First-principles data

Calculations on Cs₂CuCo(CN)₆ (space group Fm3̄m) with r2SCAN+rVV10 yield a theoretical energy gap of 1.32 eV.

With PBE0, we obtain for CsCl-type CsAu a theoretical energy gap of 1.84 eV. In the lab, it shows an optical gap of 2.6 eV (optical absorption).